1. 2H-BaCoO₃ (#194): r2SCAN meta-GGA volume per atom 13.0 Å3/atom; vs experimental value: BaCoO3 (P-6m2): volume 13.11 Å³/atom (diffraction)
2. Ti2Fe4Al3 (P-3m1): r2SCAN meta-GGA volume per atom 12.6 Å3/atom
3. LaNi₂GaGe (#129), no spin: r2SCAN meta-GGA volume per atom 17.2 Å3/atom
4. Ce3OsSi (Fmmm): r2SCAN meta-GGA volume per atom 22.9 Å3/atom
5. BaCaP₄O₁₂ (#14): r²SCAN+rVV10 volume per atom 13.8 Å3/atom
6. Sc₄Mn₄Si₇ (#139), no spin: r2SCAN meta-GGA volume per atom 14.2 Å3/atom
7. YSc₃O₆ (#206): r2SCAN meta-GGA volume per atom 12.6 Å3/atom
8. GaTiN₂ (#123): r2SCAN meta-GGA volume per atom 9.7 Å3/atom
9. Y2CuSe (Cmcm): r2SCAN meta-GGA volume per atom 23.0 Å3/atom
10. HfGa₃ (#139): r2SCAN meta-GGA volume per atom 16.7 Å3/atom
11. LaLuSe2 (R-3m): r2SCAN meta-GGA volume per atom 25.1 Å3/atom
12. SrCr₂O₇ (#137): r²SCAN+U volume per atom 14.9 Å3/atom; vs experimental value: volume 14.85 Å³/atom (diffraction)
13. La₃SbTe₂ (#71): r2SCAN meta-GGA volume per atom 34.6 Å3/atom
14. C14 TbMg₂: r2SCAN meta-GGA volume per atom 26.0 Å3/atom; vs experimental value: volume 26.26 Å³/atom (diffraction)
15. HfZrC (#12): r2SCAN meta-GGA volume per atom 16.8 Å3/atom
16. HgAl2O(BO3)2 (R32): r2SCAN meta-GGA volume per atom 13.1 Å3/atom
17. Mn5Co (Cmmm): r2SCAN meta-GGA volume per atom 13.6 Å3/atom
18. MgFeGaO₄ (#74): r²SCAN+U volume per atom 10.6 Å3/atom
19. MnHf₈Te₆ (#59): r²SCAN+rVV10 volume per atom 24.8 Å3/atom
20. BaAl₄ (#139): DFT (PBEsol) volume per atom 22.9 Å3/atom
21. K₃FeO₃ (#12): r²SCAN+U volume per atom 17.9 Å3/atom; vs experimental value: volume 18.04 Å³/atom (diffraction)
22. Ti₅Te₄ (#87): vdW-DF-cx volume per atom 20.8 Å3/atom; vs experimental value: volume 21.65 Å³/atom (diffraction)
23. Zr₂Ir₃Si₅ (#72): r2SCAN meta-GGA volume per atom 15.7 Å3/atom
24. BeGeP2 (I-42d): r2SCAN meta-GGA volume per atom 17.5 Å3/atom